[DFT-PBEsol] Na6LiAgS4 (C2/m): atomic volume = 23 Å3/atom
[PET-OMAD-S+D3(BJ) (machine-learned potential)] Cs2SnI6 (Fm-3m), -2% uniaxial strain along [001]: atomic volume = 39 Å3/atom [experiment: unstrained Cs2SnI6 (Fm-3m): volume 43.67 Å³/atom (293 K, diffraction)]
[DFT-PBEsol] Li8 O1 S3 (Pm-3m), +0.75% biaxial strain in the (001) plane: atomic volume = 13 Å3/atom
[DFT-PBEsol] Ge2 Pb1 Si1 (P3m1), -3% biaxial strain in the (11-20) plane: atomic volume = 25 Å3/atom
[MACE-MPA-0 (machine-learned potential)] cubic perovskite lead metastannate: atomic volume = 14 Å3/atom [experiment: PbSnO3 (Fd-3m): volume 15.39 Å³/atom (diffraction)]
[DFT-PBEsol] As1 Ga3 Sb2 (I-4m2), +1.2% uniaxial strain along [001]: atomic volume = 27 Å3/atom
[PET-OMat-S (machine-learned potential)] Al2 B1 N4 Sc1 (Pm): atomic volume = 10 Å3/atom
[AM05] As1 Ba1 Y1 (I4/mmm), -1% biaxial strain in the (110) plane: atomic volume = 27 Å3/atom
[PBE+D3(BJ)] 2H-SnS2 (P-3m1): atomic volume = 23 Å3/atom
[DFT-PBEsol] ordered Nb0.5Ta0.5MoSi2 (Pmmm): atomic volume = 15 Å3/atom
[PET-OMat-S+D3(BJ) (machine-learned potential)] beta-copper monochloride, +1% uniaxial strain along [1-100]: atomic volume = 19 Å3/atom [experiment: unstrained CuCl (P63mc): volume 21.25 Å³/atom (diffraction)]
[rev-vdW-DF2] Pb1 Se2 Zn1 (R-3m): atomic volume = 28 Å3/atom
[WC] InCuS2 (P3m1): atomic volume = 19 Å3/atom [experiment: InCuS2 (I-42d): volume 21.04 Å³/atom (diffraction)]
[r²SCAN+rVV10] Ni3S2 (R32): atomic volume = 13 Å3/atom [experiment: volume 13.60 Å³/atom (diffraction)]
[DFT-PBEsol] Co3 Ge1 Si2 Ti3 (P-62m), at 12 GPa: atomic volume = 12 Å3/atom
[DFT-PBEsol] Ba2 Bi1 Nb1 O6 (P4/mmm), at 2.5 GPa: atomic volume = 15 Å3/atom